{"compound": "Pb₂ZrTiO₆", "space_group": "#25", "system": "pressure: 10 GPa", "method": "revTPSS", "calculated E_gap [eV]": 2.3}
{"compound": "Ti₃HfCN₃", "space_group": "#160", "system": "under biaxial strain of +2% in the (0001) plane", "method": "LAK", "calculated E_gap [eV]": 0.0}
{"compound": "RuCo₃", "space_group": "#166", "method": "optB88-vdW", "calculated E_gap [eV]": 0.0}
{"compound": "KInH₂O₂", "space_group": "#6", "method": "HSE06", "calculated E_gap [eV]": 0.7}
{"compound": "Cd2VAsO7", "space_group": "C2/m", "system": "C2/m order with 100% unlike pairs", "method": "PBE0", "calculated E_gap [eV]": 5.1}
{"compound": "PdSeS", "space_group": "#29", "system": "+1.5% (001) biaxial strain, out-of-plane dimension fixed", "method": "rVV10", "calculated E_gap [eV]": 0.0, "measured": "unstrained PdSeS (PdS2 type): band gap = 0.65 eV"}
{"compound": "BN", "space_group": "#42", "system": "+2.4% axial strain along [100] at fixed cross-section", "method": "HSE06", "calculated E_gap [eV]": 4.7, "measured": "unstrained BN (hexagonal, P63/mmc): band gap = 5.9 eV (direct)"}
{"compound": "BaTeO₄", "space_group": "#216", "method": "PBE0@PBE", "calculated E_gap [eV]": 4.5}
{"compound": "ScCoH₂", "space_group": "#47", "method": "LDA", "calculated E_gap [eV]": 0.0}
{"compound": "Cu₄In₃GaO₈", "space_group": "#10", "method": "r2SCAN0", "calculated E_gap [eV]": 2.8}
{"compound": "NbSSe", "system": "sheet, +1.5% uniaxial strain in its plane, at right angles to a shortest lattice vector", "method": "PBE", "calculated E_gap [eV]": 0.0}
{"compound": "InSbCl₃I₃", "space_group": "#143", "method": "GW (G0W0 from PBE)", "calculated E_gap [eV]": 3.2}
{"compound": "Sn₂SSe₃", "space_group": "#164", "system": "pressure: 1 GPa", "method": "r2SCAN+D3(BJ)", "calculated E_gap [eV]": 1.0}
{"compound": "Al₂AsPO₈", "space_group": "#16", "method": "LDA", "calculated E_gap [eV]": 3.3}
{"compound": "ScTaBO", "space_group": "#187", "method": "TPSS", "calculated E_gap [eV]": 0.0}
{"compound": "Nb4TaN5", "space_group": "P-6m2", "method": "PBE", "calculated E_gap [eV]": 0.0}
{"compound": "wurtzite CdSe", "space_group": "#186", "method": "HSE06", "calculated E_gap [eV]": 1.2, "measured": "band gap = 1.74 eV (α, 298 K)"}
{"compound": "Cd₂Zn₃Se₂Te₃", "space_group": "#8", "method": "BLYP", "calculated E_gap [eV]": 0.7}
{"compound": "hexagonal diamond (C)", "method": "PBE", "calculated E_gap [eV]": 3.3, "measured": "C (diamond, Fd-3m): band gap = 5.5 eV"}
{"compound": "W4HfCN4", "space_group": "R3m", "system": "on the lattice of Ti4HfCN4", "method": "PBE", "calculated E_gap [eV]": 0.0}
{"compound": "K₂TiMoO₆", "space_group": "#123", "system": "in the unit cell of K₂ZrMoO₆", "method": "PBEsol", "calculated E_gap [eV]": 0.0}
{"compound": "GeSi₄C₇", "space_group": "#174", "method": "HSE06@PBE", "calculated E_gap [eV]": 0.8}
{"compound": "CoPt₂NiSi₂", "space_group": "#160", "system": "pressure: 10 GPa", "method": "rev-vdW-DF2", "calculated E_gap [eV]": 0.0}
{"compound": "HfZrO₄", "space_group": "#4", "method": "PBEsol", "calculated E_gap [eV]": 4.0}